DFT results

NbMoGe<sub>4</sub> (space group No. 12) | SevenNet-0 (machine-learned potential) | V/N: 16 Å^3/atom
Zr2WC2 (space group R3m) | PET-OMat-S (machine-learned potential) | c<sub>44</sub>: 107.0 GPa | Poisson's ratio ν<sub>H</sub> in the Hill approximation: 0.267 | longitudinal sound speed in the polycrystalline material: 6.233 km/s | speed of sound (shear waves, polycrystal): 3.515 km/s | elastic Debye temperature θ<sub>D</sub>: 483.5 K
KCN (space group No. 9) | GW (G0W0 from r2SCAN) | theoretical bandgap: 9.5 eV
ordered SrSe<sub>0.75</sub>S<sub>0.25</sub> (space group No. 221) | DFT-r2SCAN | theoretical bandgap: 2.7 eV
ZnSe (space group No. 225) | DFT-PBEsol | V/N: 18 Å^3/atom [experiment: ZnSe (F-43m): volume = 22.76 Å³/atom (diffraction)]
SrCu<sub>2</sub>O<sub>2</sub> (space group No. 141), uniaxial ε_[110] = +1.6%, ε<sub>⊥</sub> = 0 | DFT-PBEsol | low-frequency dielectric constant: 16
TaPt<sub>2</sub> (space group No. 63) | DFT-r2SCAN | V/N: 16 Å^3/atom [experiment: volume = 15.90 Å³/atom (diffraction)]
Pb<sub>2</sub>HgSnS<sub>4</sub> (space group No. 25) | DFT-HSE06 | V/N: 25 Å^3/atom
CdPdAu<sub>6</sub> (space group No. 139) | WC (remark: doubtful) | D(E) averaged from about 0.2 eV below to about 0.2 eV above E<sub>F</sub>: 0.313 states/eV per atom
MgZn<sub>4</sub>SSe<sub>4</sub> (space group No. 119), uniaxial [001] strain of -1% | DD-r2SCANH | theoretical bandgap: 3.2 eV
RbCdSbCl<sub>6</sub> (space group No. 149) | DFT-HSE06 | theoretical bandgap: 4.4 eV
Ca<sub>6</sub>SeTe<sub>3</sub>S<sub>2</sub> (space group No. 5) | PET-OMAD-S (machine-learned potential) | bulk modulus B: 45 GPa
Ta<sub>2</sub>NbN<sub>3</sub> (space group No. 46) | DFT-HSE06 | theoretical bandgap: 0.0 eV
SrMgZnAl (space group No. 216), at a pressure of 1.5 GPa | DFT (LDA) | D(E) averaged from about 0.2 eV below to about 0.2 eV above E<sub>F</sub>: 0.327 states/eV per atom | average Fermi velocity: 8.613 10⁵ m/s
Li4CuBr5 (space group R3m) | DFT-r2SCAN | m<sub>e</sub>*: 0.38 m0
Pt<sub>2</sub>CuIn (space group No. 139) | SCAN+rVV10 | E<sub>form</sub>: -0.4 eV atom⁻¹
TiB (space group No. 62) | DFT-PBEsol (remark: without LO-TO splitting) | highest optical phonon frequency at Γ: 787 1/cm
C40 CrSi2 (space group P6222), -3% biaxial strain in the (0001) plane | DFT-r2SCAN | V/N: 11 Å^3/atom [experiment: unstrained CrSi2 (P6422): volume = 12.02 Å³/atom (diffraction)]
RbIrS<sub>2</sub> (space group No. 166) | DFT-PBEsol | V/N: 20 Å^3/atom
HfTaNb2C2 (space group P3m1) | PET-OMAD-S (machine-learned potential) (remark: without LO-TO splitting) | highest optical phonon frequency at Γ: 627 1/cm
Gd<sub>3</sub>ScO (space group No. 221), +1.2% biaxial strain parallel to (001) | HISS (remark: not the ground state) | D(E) averaged from about 0.2 eV below to about 0.2 eV above E<sub>F</sub>: 0.383 states/eV per atom | spin polarisation near the Fermi level: 38.07 % | highest spin magnetic moment among all atomic sites: 7.278 Bohr magnetons | E<sub>strain</sub>: 2.184 meV atom⁻¹ | half-trace of the in-plane stress tensor (compression negative): 1.182 GPa
Cu<sub>2</sub>Ge (space group No. 225) | DFT (LDA) | E<sub>form</sub>: 0.1 eV atom⁻¹
K4AuI2Cl (space group P2/m) | HISS | theoretical smallest direct gap: 3.812 eV
MnCoIrSn (space group No. 47) | DFT-r2SCAN (remark: doubtful: it relaxed to a cell whose proportions differ from the given one's by over 8%) | E<sub>form</sub>: -0.2 eV atom⁻¹
Mg<sub>3</sub>Cd<sub>3</sub>Zn<sub>4</sub>Sn<sub>2</sub> (space group No. 139) | DFT-PBEsol | V/N: 19 Å^3/atom
RbScO<sub>2</sub> (space group No. 194), uniaxial ε_[1-100] = +2%, ε<sub>⊥</sub> = 0 | DFT-r2SCAN | average nearest-neighbour interatomic distance: 2.336 Å | smallest first-neighbour distance of oxygen: 2.166 Å | distance from O to its farthest first-shell neighbor: 2.194 Å
Ba<sub>2</sub>InO<sub>3</sub>F (space group No. 129), +2% equibiaxial strain in (001), other strain components zero | DFT-PBEsol | low-frequency dielectric constant: 40
BaSrCdSb<sub>2</sub> (space group No. 36) | DFT-PBEsol | theoretical bandgap: 0.4 eV
TaNbAsP (space group No. 44) | DFT (LDA) | E<sub>form</sub>: -0.9 eV atom⁻¹
AlGa<sub>2</sub>P<sub>2</sub>Sb (space group No. 8), +1% biaxial strain parallel to (100) | PET-OMAD-S (machine-learned potential) | E<sub>strain</sub>: 2.069 meV atom⁻¹ | half-trace of the in-plane stress tensor (compression negative): 1.430 GPa
Hf<sub>3</sub>Zr<sub>2</sub>S<sub>6</sub>Se<sub>4</sub> (space group No. 156) | MGGAC | hole conductivity effective mass (directional harmonic mean): 0.324 m0
SnFe<sub>3</sub>Ge<sub>2</sub> (space group No. 191) | DFT-PBEsol | D(E) averaged from about 0.2 eV below to about 0.2 eV above E<sub>F</sub>: 1.068 states/eV per atom | spin polarisation near the Fermi level: -65.31 % | highest spin magnetic moment among all atomic sites: 1.209 Bohr magnetons